TiTaGe2Si2 [F222] / GGA-PBEsol / cell volume per atom: 14.9 Å^3/atom
Ta2O5 [Pmm2], +1% uniaxial strain along [001] / PET-OMat-S (machine-learned potential) / cell volume per atom: 12.8 Å^3/atom [measured: unstrained Ta2O5 (Pmmm): volume 12.73 Å³/atom (diffraction)]
rhombohedral Ru4Co3 [No. 166] / GGA-PBEsol / cell volume per atom: 12.1 Å^3/atom
monoclinic Ti4MoAl3 [No. 8], -1% (100) biaxial strain / EAM (force field) / cell volume per atom: 17.5 Å^3/atom
tetragonal PbHfO2S [No. 123], under 5 GPa / GGA-PBEsol / cell volume per atom: 16.5 Å^3/atom
trigonal Pb3SeTe2 [No. 164] / GFN1-xTB (tight binding) / cell volume per atom: 28.6 Å^3/atom
D03 Fe3Ga [No. 225], ferromagnetically ordered / GGA-PBEsol / cell volume per atom: 11.4 Å^3/atom [measured: Fe3Ga (Pm-3m): volume 12.45 Å³/atom (diffraction)]
hexagonal Rh5B4 [No. 194], under 20 GPa / PET-OMat-S (machine-learned potential) / cell volume per atom: 10.2 Å^3/atom [measured: Rh5B4 (P63/mmc) at ambient pressure: volume 10.72 Å³/atom (diffraction)]
trigonal Na2CuClBr2 [No. 156] / GGA-PBE / cell volume per atom: 23.4 Å^3/atom
monoclinic InPOF5 [No. 12] / GGA-PBEsol / cell volume per atom: 14.1 Å^3/atom
Heusler TiCo2Sn [Fm-3m] / DFT-LDA / cell volume per atom: 13.1 Å^3/atom [measured: volume 13.96 Å³/atom (diffraction)]
monoclinic Ti2MoPtSi4 [No. 6] / PET-OMAD-S (machine-learned potential) / cell volume per atom: 14.3 Å^3/atom